At the WC level, Cu substituting for Si in C40 CrSi2 (P6222) (1 in 18) (remark: doubtful: the moment doesn't fit the electron count, so bands are partly filled on this k-mesh) shows a total spin moment per cell of 1.921 μB and a largest atomic spin magnetic moment of 0.318 μB.

At the DFT-HSE06 level, the neutral point defect V_Fe in ZnFeTa4 (P4/mcc) (pure-element reservoirs, 24-atom supercell) (remark: doubtful: it includes the strain energy of another functional's geometry) shows a ΔE_f of 1.27 eV.

According to SevenNet-l3i5+D3(BJ) (machine-learned potential), Se substituting for Te (site 1 of 2) in SrCa5Te6 (C2/m) (1 in 18) has an energy of substitution of -0.64 eV.

According to r²SCAN+D3(BJ), P2Te3 (C2/m) has a compression modulus of 36 GPa.

At the DFT-PBEsol level, the (11-20) surface of Mn2ZnC (R3m) (4.2 Å film) shows a density of states within about 0.2 eV of the Fermi energy of 0.668 states/eV per atom, a spin polarization near E_F of -12.61 % and a largest atomic spin magnetic moment of 2.466 μB.

According to DFT (LDA), Cu4Pd7Ti (P-3m1) (remark: doubtful: it includes the strain energy of another functional's geometry) has a formation energy per atom of -0.19 eV per atom.

At the r²SCAN+D3(BJ) level, a neutral Mo vacancy (next to 6 S) in Mo3S3Se2Te (P3m1) (36-atom cell) shows a mean outward relaxation of the nearest neighbours around the defect of 0.039 angstrom and a maximum atomic displacement in the host lattice of 0.088 angstrom.

At the DFT-r2SCAN level, a vanadium substitutional on silicon in 3C-silicon carbide (12.5% V doping) shows a unit-cell edge length a of 4.388 angstrom, a mean dopant–neighbour distance over the 4 closest atoms of 1.954 angstrom and a relative variation of the volume per atom of 2.198 %.

At the DFT-r2SCAN level, the (11-20) surface of Cd3MgSTe3 (R3m) (4.5 Å thick film) shows an E_vac − E_CBM of 3.28 eV.

According to r²SCAN+D3(BJ), VWNb2S8 (Pmm2) has an average volume per atom of 18.7 A^3/atom.

According to DFT-r2SCAN, Cl substituting for O in Cs3TeO3F3 (R3) (1 in 9) has an energy of substitution of 0.83 eV.

At the HSE12 level, the (11-20) surface of InCuAg4 (P3m1) (5.9 Å thick film) shows an electron work function of 4.18 eV.

At the DFT-PBEsol level, the (010) surface of Rb2AgCl7 (C2/m) (13.7 Å film) shows a computed min. direct gap of 0.772 eV.

According to DFT-r2SCAN, the point defect Ta_Mo in GaMo2C MAX phase (P63/mmc) (1/16 substitution) has a unit-cell edge length a of 3.066 angstrom, a cell length c of 13.07 angstrom, a mean dopant–neighbour distance over the 3 closest atoms of 2.139 angstrom and a relative variation of the volume per atom of 0.502 %.

According to DFT-r2SCAN, As substituting for P in BaMnP (P4/nmm) (1 in 8) has a density of states within about 0.4 eV of the Fermi energy of 0.604 states/eV per atom, a spin polarization near E_F of -28.70 %, a total spin moment per cell of 14.59 μB and a largest atomic spin magnetic moment of 2.242 μB.

According to DFT-r2SCAN, the point defect Sr_Ca in Sc2YCaSe4 (P2/m) (1/4 substitution) has a density of states within about 0.4 eV of the Fermi energy of 0.507 states/eV per atom.

According to DFT-PBEsol, Pd3Ta (Pmmn) has a formation energy per atom of -0.51 eV per atom. Experimentally, Pd3Ta (I4/mmm) has a formation enthalpy of -144.4 kJ/mol (direct synthesis calorimetry at 1473 K).

At the DFT-HSE06 level, the point defect Hf_Pt in 1T-platinum(IV) sulfide (1/9 substitution) (remark: doubtful: it includes the strain energy of another functional's geometry) shows an energy of substitution of -3.47 eV.

According to PET-OMat-S (machine-learned potential), the point defect La_Ba in Nb5Ba2O9 (P4/mmm) (1/4 substitution) has an energy of substitution of 0.14 eV.

At the DFT-HSE06 level, the point defect Be_Co in L12 Co3Ta (Pm-3m) (16.7% Be doping) shows a density of states within about 0.4 eV of the Fermi energy of 0.276 states/eV per atom.

At the mBEEF level, the point defect I_Te (5-fold site) in PtNa2Te2 (Cmc21) (1/12 substitution) (remark: doubtful: it includes the strain energy of another functional's geometry) shows an energy of substitution of 0.95 eV.

At the PET-OMat-S (machine-learned potential) level, the (110) surface of In5Pt (I4/mcm) (3.5 Å thick film) shows a surface energy γ of 0.50 J m⁻².

According to mBEEF, the point defect Ge_In (site 1 of 3) in In3BAs2Sb2 (P1) (1/12 substitution) (remark: doubtful: it includes the strain energy of another functional's geometry) has an energy of substitution of 1.19 eV.

According to DFT-PBEsol, the (010) surface of In2AlSb3 (Imm2) (6.8 Å film) has an ionization energy of 4.70 eV.